r²SCAN+rVV10 gives Mg$_2$AgBi$_2$ [C2/m, monoclinic] a volume of 26.7 Å³/atom. r²SCAN+rVV10 predicts that GaSnBi [R3m, rhombohedral] has a volume of 26.0 Å³/atom. r²SCAN gives Ca6Ta7N14 [P63/m] a volume of 12.3 Å³/atom. r²SCAN gives K$_2$NiF$_6$ [Fm$\bar{3}$m, cubic] a volume of 14.4 Å³/atom. r²SCAN predicts that Pd4GaTh2O3 [I4/mmm] has a volume of 15.9 Å³/atom. r²SCAN predicts that YBeSi [P6$_3$/mmc, hexagonal] has a volume of 17.5 Å³/atom. GGA-PBEsol predicts that CaHf$_5$TiTaCo$_7$Sb$_7$As [R3m, rhombohedral] has a volume of 18.4 Å³/atom. r²SCAN predicts that Ti$_6$Sn$_2$O [P$\bar{3}$m1, trigonal] has a volume of 16.1 Å³/atom. r²SCAN+rVV10 predicts that Ag2CuTaSe4 [P-42m] has a volume of 26.5 Å³/atom. r²SCAN predicts that Be$_6$GeO$_8$ [P$\bar{4}$2m, tetragonal] has a volume of 7.8 Å³/atom. r²SCAN gives TiZn$_3$Si [P4/nmm, tetragonal] a volume of 14.4 Å³/atom. r²SCAN+rVV10 gives K$_2$LaSbS$_4$ [C2, monoclinic] (spin polarization neglected) a volume of 27.5 Å³/atom. r²SCAN gives PbNb2O6 [C2/c] a volume of 13.2 Å³/atom. Experiment gives PbNb2O6 (R3m) a volume of 13.62 Å³/atom (diffraction). r²SCAN predicts that Si$_{16}$BC$_{14}$N [Pmm2, orthorhombic] has a volume of 10.4 Å³/atom. r²SCAN gives Ta$_3$C$_2$ [P$\bar{3}$m1, trigonal] a volume of 12.8 Å³/atom. r²SCAN predicts that Ni$_4$SiP$_7$ [R3, rhombohedral] has a volume of 13.6 Å³/atom.